Computed values

NiClBr, sheet, two layers, turned 180°, Cl over Ni by HSE06 → largest single-site spin moment (m_max) 1.610 μB
2H-BaMnO3 (space group P63/mmc, #194) by PBE+U (remark: not the ground state) → largest single-site spin moment (m_max) 3.009 μB [experiment: ordered moment = 1.31 μB (for Mn, 1.7 K, neutron powder diffraction)]
SeTeV, 2D sheet, bilayer, one layer rotated by 180°, Se directly above V by vdW-DF → largest single-site spin moment (m_max) 0.988 μB
manganese bismuth telluride MnBi2Te4, 2D sheet, parallel-stacked bilayer with Te directly above non-interfacial Te by r2SCAN+rVV10 → largest single-site spin moment (m_max) 4.334 μB
cobalt bromide CoBr2, 2D sheet, 2L, parallel orientation, Br eclipsing Br by HSEsol → largest single-site spin moment (m_max) 2.634 μB
Mn6AgZnC2 (space group P4/mmm) by HSE03 → largest single-site spin moment (m_max) 3.660 μB
tetragonal GdGe2LaSn2 (space group I-4m2, #119), superlattice period 1 + 1 by PBE → largest single-site spin moment (m_max) 6.985 μB
VS2 (space group I-42d) by LDA → largest single-site spin moment (m_max) 0.911 μB
hexagonal cesium vanadium bromide CsVBr3 (space group P63/mmc, #194) by RPBE (remark: not the ground state) → largest single-site spin moment (m_max) 2.908 μB [experiment: ordered moment = 1.8 μB (CsNiCl3 type, for V, extrapolated to 0 K, neutron diffraction)]
trigonal MnPb2Se2Te (space group P3m1, #156) by HSE06 → largest single-site spin moment (m_max) 4.475 μB
orthorhombic manganese platinum selenide MnPtSe2 (space group Pmma, #51) by HSE06 → largest single-site spin moment (m_max) 4.142 μB